First-principles data

According to HSE03, Sr10N4SeS3 (space group P1) (-3% (010) biaxial strain) has a computed minimum direct band gap of 1.625 eV, a hole effective mass mh* harmonically averaged over directions of 1.652 mₑ, a strain energy Es of 15.99 meV/atom and a mean in-plane stress σ∥ (positive = tensile) of -3.476 GPa. According to r2SCAN meta-GGA, Ni5InSn2 (space group R3m) (at 2 GPa) has an average DOS within approximately ±0.2 eV of the Fermi level of 0.586 states/eV per atom. According to SCAN, IrAl2 (space group Fm-3m) (-1% uniaxial strain parallel to [111]) has a computed band-gap energy of 0.00 eV. At the DFT (PBEsol) level, Hf5CrN6 (space group C2/m) (remark: not the ground state) shows a heat of formation of -1.61 eV atom⁻¹. At the OFR2 level, Ba3TiO5 (space group P-43m) shows an effective mass of electrons of 0.44 mₑ. According to TM, NbW2Al (space group I4_1/amd) (remark: doubtful: it includes the strain energy of another functional's geometry) has a heat of formation of 0.13 eV atom⁻¹. As measured, unstrained Zn2SiO4 (Imma) has a volume of 9.90 Å³/atom (diffraction). According to DFT (PBEsol), zinc silicate-V (space group Imma) (-1.2% (100) biaxial strain) has a mean atomic volume of 9.8 Å³/atom. According to optPBE-vdW, RhAu (space group I4_1/amd) has an average DOS within approximately ±0.2 eV of the Fermi level of 1.189 states/eV per atom, a mean Fermi velocity ⟨vF⟩ of 2.758 10⁵ m/s, an electron spin polarization in an energy window around EF of -17.38 % and a largest local magnetic moment (spin contribution) of 0.864 μ_B.